Simulation summary

Compound, Space group, Case, Method, Remark, Result, expt.
BaPbF6, R-3m, -, PET-MAD-S 1.6 (machine-learned potential), -, volume 15.9 A^3/atom, volume = 15.08 Å³/atom (diffraction)
tetragonal GaHfTiZn, I-4m2, -, PET-MAD-S 1.6 (machine-learned potential), -, volume 16.6 A^3/atom, -
trigonal Mo4W5, P-3m1, with the lattice vectors of Ta4W5, DFT-LDA, -, DOS near E_F (about ±0.2 eV) 0.563 states/eV per atom, -
monoclinic AsSb3Sn4Sr2, Cm, -, GGA-PBEsol, without LO-TO splitting, ω_max(Γ) 162 cm^-1, -
MgY2Ag, P4/mmm, -, GGA-PBEsol, -, volume 24.5 A^3/atom, -
trigonal Al3InP3Sb, P3m1, -, DFT-LDA, -, volume 23.1 A^3/atom, -
tetragonal CuLa2NZn, P4/mmm, -, HSE, -, E_f -0.53 eV per atom, -
AgSeO4, P-1, on the lattice of AgSO4, MACE-MPA-0 (machine-learned potential), without LO-TO splitting, ω_max(Γ) 730 cm^-1, -
monoclinic AlO4Ta, C2/c, -, GGA-PBEsol, -, static dielectric constant ε_0 33.9, -
trigonal C2LaNY2, P-3m1, -2% (0001) biaxial strain, HSE, -, volume 16.6 A^3/atom, -
monoclinic Cd3S2Se4Zn3, Cm, -, r²SCAN, -, effective mass of electrons 0.13 m_0, -
wurtzite GaP, P63mc, at 2 GPa, GGA-PBEsol, without LO-TO splitting, ω_max(Γ) 377 cm^-1, GaP (F-43m) at ambient pressure: highest zone-centre phonon = 364.8 cm⁻¹ (far-infrared ellipsometry)
Sc2RuNi, P4/mmm, -, vdW-DF3-opt2, doubtful, mean Fermi velocity ⟨v_F⟩ 3.798 10⁵ m/s, -
trigonal Ag2MgSrZn2, P-3m1, -, r²SCAN, without LO-TO splitting, ω_max(Γ) 211 cm^-1, -
tetragonal FeNi2RuY4, I4/mmm, -, r²SCAN, -, mass density 6.853 g cm⁻³; avg. NN distance r_NN 2.906 angstrom; cell parameter a 4.789 angstrom; lattice parameter c 13.31 angstrom; Ru–neighbour distance averaged over the 8 closest atoms 2.905 angstrom; Fe–neighbour distance averaged over the 8 closest atoms 2.905 angstrom, -
tetragonal BiBrCa4Te2, I4/mmm, -, GGA-PBEsol, -, bulk modulus 36 GPa, -